DFT results

K2NaLaF6 [#87]
functional: r²SCAN
electron effective mass: 0.57 m0

NbPt6Zn [Cmmm]
functional: PET-OMat-S (machine-learned potential)
heat of formation: -0.53 eV/atom

InGa2AlSb4 [Ama2]
functional: r²SCAN
mean atomic volume: 30.6 Å3/atom

NiFeSb2O8 [#65]
functional: GGA-PBEsol
theoretical E_g: 0.00 eV

Pd20AgAu3 [#139], uniaxially strained by +2.4% along [110]
functional: GGA-PBEsol
theoretical E_g: 0.00 eV

Ta5W4Mo [P4/mmm], -3% uniaxial strain along [110]
functional: GGA-PBEsol
mean atomic volume: 16.3 Å3/atom

Ta12RhAuSb2 [#25], +0.8% (001) biaxial strain
functional: HSE
mean atomic volume: 18.0 Å3/atom

Pb2HgSeTe2 [#44]
functional: r²SCAN
heat of formation: -0.36 eV/atom

Mg2Mn2S3Se [#8], uniaxially strained by +2% along [001]
functional: HSE
net spin moment: 0.00 μB per atom

LaCoPtSi2 [P4/nmm], spins alternating (100) planes
functional: GGA-PBEsol
mean atomic volume: 16.8 Å3/atom

zinc tungstate [#13], -1% (010) biaxial strain
functional: r²SCAN
electron effective mass: 1.30 m0

C20H14N4 [P-1], at 1.5 GPa
functional: GW (G0W0@r²SCAN)
theoretical minimum vertical band gap: 3.721 eV

NaBaTiBiO6 [F-43m], -1% biaxial strain in the (001) plane
functional: GGA-PBEsol
remark: doubtful
electron effective mass: 0.36 m0

Sr2NiAuAl4 [#38], ε_biax = -3% in the (001) plane, all other strains zero
functional: MACE-MPA-0 (machine-learned potential)
strain energy E_s: 23.66 meV/atom
mean in-plane stress (negative in compression): -6.139 GPa

K3SbO4 [#218], -1.5% (001) biaxial strain
functional: HSE
crystallographic density D_x: 3.072 g/cc
⟨d_NN⟩: 2.175 angstrom
shortest K–neighbor distance in the first coordination shell: 2.655 angstrom
maximum first-shell bond length around potassium: 2.706 angstrom
ε_zz (z normal to the (001) plane): 0.806 %

Ga5Al3As8 [#160], uniaxially strained by +1% along [11-20]
functional: GGA-PBEsol
theoretical E_g: 0.63 eV

CsCuF6 [R-3]
functional: GGA-PBEsol
single-crystal elastic constant C33: 35.33 GPa
single-crystal elastic constant C44: 2.80 GPa
VRH Poisson's ratio: 0.342
longitudinal sound velocity v_l (polycrystalline): 2.302 km/s
polycrystalline shear wave velocity: 1.129 km/s
elastic Debye temperature θ_D: 148.8 K

Co2Pd3Fe [#25]
functional: EAM (force field)
remark: without LO-TO splitting
ω_max(Γ): 253 cm⁻¹

InB5AsSb5 [#156]
functional: GGA-PBEsol
heat of formation: 0.35 eV/atom

Fe3Co3Ni [#107], +2.4% (110) biaxial strain
functional: r²SCAN
lattice constant a: 2.463 angstrom
unit-cell edge length c: 26.11 angstrom
crystallographic density D_x: 8.469 g/cc
⟨d_NN⟩: 2.454 angstrom
shortest Fe–neighbor distance in the first coordination shell: 2.463 angstrom
maximum first-shell bond length around iron: 2.686 angstrom

Ag8In3Au [#160]
functional: HSE
remark: doubtful: the k-mesh, or the interpolation on it, may be too coarse
DOS near E_F (about ±0.4 eV): 0.319 states/eV per atom

MnFe4Pt2Ni [#10], P2/m ordered phase
functional: MACE-MPA-0 (machine-learned potential)
mean atomic volume: 13.0 Å3/atom

Ir2AgZn5 [I4/mmm]
functional: r²SCAN
DOS near E_F (about ±0.2 eV): 0.351 states/eV per atom

V2MoFe [#225]
functional: BLYP
remark: without LO-TO splitting
ω_max(Γ): 240 cm⁻¹

W3Ru4Ti [#139]
functional: HSE
mean atomic volume: 14.6 Å3/atom

TiWS2Se2 [#164], +0.5% (0001) biaxial strain
functional: GFN1-xTB (tight binding)
remark: doubtful: it relaxed to a cell whose proportions differ from the given one's by over 8%
mean atomic volume: 17.7 Å3/atom

Cu2SnTe3 [#44], external pressure of 1 GPa
functional: HSE
remark: doubtful
theoretical E_g: 0.29 eV

MgHgS2 [#8], +1% (001) biaxial strain
functional: r²SCAN
strain energy E_s: 0.943 meV/atom
mean in-plane stress (negative in compression): 0.640 GPa

FeCo4Ga3 [R-3m], -2% biaxial strain in the (0001) plane
functional: GGA-PBEsol
net spin moment: 0.64 μB per atom

LaAlO [P4/nmm]
functional: GGA-PBEsol
DOS near E_F (about ±0.2 eV): 0.555 states/eV per atom
single-crystal elastic constant C11: 91.90 GPa
single-crystal elastic constant C12: 37.56 GPa
single-crystal elastic constant C13: 37.86 GPa
single-crystal elastic constant C33: 118.8 GPa
single-crystal elastic constant C44: -4.90 GPa

Pb2Sn2HgS5 [#8], Cm ordering, 38% unlike pairs
functional: r²SCAN
mean atomic volume: 25.9 Å3/atom

C5H5BrClN [Pca21]
functional: r²SCAN+D3(BJ)
lattice constant a: 14.12 angstrom
cell length b: 4.374 angstrom
unit-cell edge length c: 10.40 angstrom
crystallographic density D_x: 2.011 g/cc
⟨d_NN⟩: 1.224 angstrom
shortest H–neighbor distance in the first coordination shell: 1.070 angstrom
experimental value: a = 14.274, b = 4.44, c = 10.581 Å (297 K, X-ray diffraction, on the paper's own axes)